Computed values

Crystal, Symmetry, Case, lab value, Theory, Remark, Calculated smallest direct gap [eV]
CdZnSeS, Pmm2, "-3% biaxial strain in the (001) plane, other dimensions held", "Cd0.5Zn0.5S0.5Se0.5 (wurtzite, P63mc): band gap = 2.43 eV (film, 300 K, optical transmission)", GGA-PBE, -, 1.005
WN2, "P63/mmc, hexagonal", -1.2% [0001] uniaxial strain, -, PBE0@PBE, -, 2.735
ZrSiC2, P63mc, -, -, HSE06@PBE, -, 1.105
Hf3SnO8, "Cmmm, orthorhombic", -, -, r²SCAN, -, 2.736
InGaAlN3, "Cm, monoclinic", -, -, PBE0@PBE, -, 3.086
CaHfO2I2, P4mm, at 2 GPa, -, HSE06@PBE, -, 3.368
AlVO4, "I-4m2, tetragonal", biaxially strained by +1% in the (100) plane, -, PBE0, -, 2.493
CsI, Fm-3m, -, "CsI (Pm-3m): band gap = 6.1 eV (300 K, Tl-activated scintillator)", GW (G0W0 from PBE), -, 6.154
Mg3ZnTe4, "Cmmm, orthorhombic", +3% [001] uniaxial strain, -, LDA, -, 0.242
orthorhombic CsPbBr3, "Pnma, orthorhombic", biaxially strained by +1.2% in the (001) plane, -, GGA-PBEsol, -, 2.843
Al2AsSb, "R3m, rhombohedral", "+2% equibiaxial strain in (11-20), other strain components zero", -, r2SCAN+rVV10, -, 0.650
BiSbAs2O10, "P-1, triclinic", biaxially strained by +2% in the (100) plane, -, WC, -, 0.846
SnSc2Se2Te2, -, two-dimensional structure, -, LDA, doubtful: the gap is so narrow that the bands may be crossed or inverted, 0.604
SnSi7, "P-43m, cubic", in the GeSi7 lattice, -, TPSS, doubtful: the gap is so narrow that the bands may be crossed or inverted, 0.104
Sr2HfZrO6, "P4/mbm, tetragonal", biaxially strained by -2.4% in the (001) plane, -, HSE06@PBE, -, 5.742
LiAgClBr, "P4/mmm, tetragonal", biaxially strained by +2.4% in the (100) plane, -, GGA-PBE, -, 2.958
MgZnS2, Cm, -1.2% biaxial strain in the (001) plane, -, HSE06@PBE, -, 3.973
cinnabar-type HgSe, -, -, HgSe (F-43m): band gap = 0.0 eV (zero-gap material), HSE, -, 1.112
SrPbF4, "R-3m, rhombohedral", biaxially strained by +2% in the (0001) plane, -, HSE06@PBE, -, 6.327
GeSi2O6, C2, +0.8% uniaxial strain along [100], -, rSCAN, -, 5.505
K2AgBi, Cmcm, -0.75% uniaxial strain along [100], -, GGA-PBE, -, 0.931
GeSiN2O, "Cm, monoclinic", +1.5% [100] uniaxial strain, -, GGA-PBEsol, -, 3.395
Ba2ZrHfO6, "P4/mmm, tetragonal", in the Pb2ZrHfO6 lattice, -, HSE06@PBE, -, 5.385
Mo4SSeTe6, "Pm, monoclinic", -0.5% [010] uniaxial strain, -, HSE06@PBE, -, 1.165